{"formula": "Nb2Rh2InSb", "sg": "#122", "xc": "r2SCAN", "bulk modulus B0 [GPa]": 167}
{"formula": "C20H13Br2As", "sg": "#2", "xc": "rVV10", "bulk modulus B0 [GPa]": 12}
{"formula": "CaMnCl4", "sg": "#10", "xc": "rev-vdW-DF2", "bulk modulus B0 [GPa]": 20}
{"formula": "InAl5As3Bi3", "sg": "#156", "case": "lattice fixed to that of InAl5As3Sb3", "xc": "PBEsol", "bulk modulus B0 [GPa]": 63}
{"formula": "BeZn5S5Se", "sg": "#156", "xc": "PBEsol", "bulk modulus B0 [GPa]": 78}
{"formula": "Pd8InSn2", "sg": "#12", "xc": "PBEsol", "bulk modulus B0 [GPa]": 159}
{"formula": "AuAg2In4", "sg": "#12", "xc": "PET-OMAD-S (machine-learned potential)", "bulk modulus B0 [GPa]": 69}
{"formula": "In3Sn", "sg": "#194", "xc": "MACE-MPA-0 (machine-learned potential)", "bulk modulus B0 [GPa]": 32}
{"formula": "Al2SSe2", "sg": "#9", "case": "lattice fixed to that of Ga2SSe2", "xc": "PBEsol", "bulk modulus B0 [GPa]": 33}
{"formula": "Nb2TiGeC4", "sg": "#156", "case": "lattice fixed to that of Nb2TiSiC4", "xc": "MACE-MPA-0 (machine-learned potential)", "bulk modulus B0 [GPa]": 179}
{"formula": "CsLaIn2Cl6", "sg": "#146", "xc": "PBEsol", "bulk modulus B0 [GPa]": 12}
{"formula": "Si4CGe3", "sg": "#156", "xc": "SevenNet-l3i5 (machine-learned potential)", "bulk modulus B0 [GPa]": 72}
{"formula": "FePbGe", "sg": "#46", "xc": "MACE-MPA-0 (machine-learned potential)", "bulk modulus B0 [GPa]": 70}
{"formula": "silver gallium sulfide", "sg": "#115", "case": "lattice fixed to that of AgGaSe2", "xc": "PET-OMat-S (machine-learned potential)", "bulk modulus B0 [GPa]": 26, "measured": "AgGaS2 (I-42d): bulk modulus = 60 GPa (give or take 8, by high-pressure x-ray diffraction)"}
{"formula": "Pt5Ag", "sg": "#189", "xc": "SevenNet-l3i5 (machine-learned potential)", "bulk modulus B0 [GPa]": 144}
{"formula": "Co3NiAl4", "sg": "#156", "xc": "rVV10", "bulk modulus B0 [GPa]": 127}
{"formula": "Nb3TiSi2Sn2", "sg": "#164", "case": "ordering with P-3m1 symmetry, 20% of pairs unlike", "xc": "MACE-MPA-0 (machine-learned potential)", "bulk modulus B0 [GPa]": 126}
{"formula": "SmScP2", "sg": "R-3m", "xc": "MACE-MPA-0 (machine-learned potential)", "bulk modulus B0 [GPa]": 89}
{"formula": "Ni2AgCu3", "sg": "P4/mmm", "xc": "EAM (force field)", "remark": "doubtful: it relaxed to a cell whose proportions differ from the given one's by over 8%", "bulk modulus B0 [GPa]": 114}
{"formula": "Ta3Pd", "sg": "Pm-3n", "xc": "EAM (force field)", "bulk modulus B0 [GPa]": 178}
{"formula": "K2TlInSb2", "sg": "Cm", "xc": "PBEsol", "bulk modulus B0 [GPa]": 20}
{"formula": "Na2LiVH6", "sg": "Fm-3m", "xc": "PET-OMat-S (machine-learned potential)", "bulk modulus B0 [GPa]": 35}
{"formula": "Pt2Ni3CuAl6", "sg": "#38", "xc": "PET-OMat-S (machine-learned potential)", "bulk modulus B0 [GPa]": 156}
{"formula": "PtAs", "sg": "#194", "xc": "HSE06", "bulk modulus B0 [GPa]": 153}